At the HLE16 level, Al2Se3 (Cc) (biaxial ε∥ = -1%, (001) plane) shows a theoretical bandgap of 2.4 eV. As measured, unstrained Al2Se3 (Cc) has a band gap of 3.1 eV. According to optPBE-vdW, GeBi2Te4 (R-3m) (-1.5% uniaxial strain along [0001]) has a lowest zone-center optical phonon frequency (negative if imaginary) of 15.47 cm-1. At the r²SCAN+D3(BJ)-ATM level, Ba2Mg2AlGa5 (C222) shows a N(E) within ~0.4 eV of EF of 0.328 states/eV per atom and a mixing energy relative to BaMgGa3 and BaMgAl3 in the I-4m2 structure of -24.32 meV/atom. According to r2SCAN, Na2CaCd2Te4 (C2/m) has a theoretical Eg (direct) of 1.659 eV. At the LDA level, InS (Pnnm) (biaxial ε∥ = -1.5%, (010) plane) (remark: doubtful: it relaxed to a cell whose proportions differ from the given one's by over 8%) shows a strain energy Es of 2.120 meV/atom and a mean in-plane stress σ∥ (positive = tensile) of -0.966 GPa. According to PBEsol, Cs2AgInCl6 double perovskite (lattice parameters set to Cs2AgBiCl6 values) (remark: without LO-TO splitting) has a top zone-centre optical mode of 242 cm-1. In experiments on unstrained Cs2AgInCl6 (Fm-3m), the highest zone-centre phonon is 298 cm⁻¹ (powder, Raman spectroscopy). According to PBEsol, Sc3AlN4 (Cmmm) (biaxial ε∥ = -1.5%, (001) plane) (remark: doubtful: the gap is so narrow that the bands may be crossed or inverted) has a theoretical bandgap of 0.1 eV. At the PET-OMat-S (machine-learned potential) level, ZrTiAl6 (P-6m2) (remark: without LO-TO splitting) shows a top zone-centre optical mode of 343 cm-1.